{"compound": "SnHfCd4O8", "space_group": "P2/m", "system": "+1% biaxial strain in the (010) plane, other dimensions held", "method": "PBEsol", "harmonic mean of the directional hole effective masses [m₀]": 1.597}
{"compound": "ZnSiN2", "space_group": "P3m1", "method": "SCAN", "calculated electronic band gap [eV]": 0.9}
{"compound": "Sc2Zn2CdO6", "space_group": "R3m", "method": "PBE", "me* [m₀]": 0.37}
{"compound": "Zr3Hf2O10", "space_group": "C2/m", "method": "PBEsol", "V/N [Å³ per atom]": 11}
{"compound": "Co7Ru", "space_group": "Im-3m", "method": "LDA", "DOS within ~0.2 eV of EF [states/eV per atom]": 1.783, "spin polarisation in the vicinity of the Fermi level [%]": -53.79, "maximum local spin moment [μB]": 1.605}
{"compound": "Zr4Nd3LaO14", "space_group": "R-3m", "system": "-1.5% biaxial strain in the (11-20) plane", "method": "PBEsol", "maximum local spin moment [μB]": 2.838, "direction-averaged in-plane stress σip (positive for tension) [GPa]": -4.771}
{"compound": "Pt2Co3Si10", "space_group": "I4/mmm", "method": "WC", "V/N [Å³ per atom]": 14}
{"compound": "B20 CoSi", "space_group": "P213", "system": "-3% biaxial strain in the (001) plane, other dimensions held", "method": "GFN1-xTB (tight binding)", "remark": "without LO-TO splitting", "highest Γ-point phonon frequency [cm^-1]": 492, "experimental value": "unstrained CoSi (B20 cubic, P213): highest zone-centre phonon = 423.4 cm⁻¹ (single crystal, 40 K, inelastic neutron scattering)"}
{"compound": "Ni3Tl2S2", "space_group": "R-3m", "system": "+1.5% biaxial strain in the (10-10) plane", "method": "PET-OMAD-S (machine-learned potential)", "strain energy per atom [meV/atom]": 2.231, "direction-averaged in-plane stress σip (positive for tension) [GPa]": 1.375}
{"compound": "LiCoAs", "space_group": "P4/nmm", "method": "PBE", "heat of formation [eV per atom]": -0.5}
{"compound": "TiSiC2", "space_group": "P3m1", "method": "PBEsol", "me* [m₀]": 0.87}
{"compound": "AlScLa2O6", "space_group": "I4/m", "system": "+1% uniaxial strain along [100]", "method": "PBEsol", "V/N [Å³ per atom]": 12}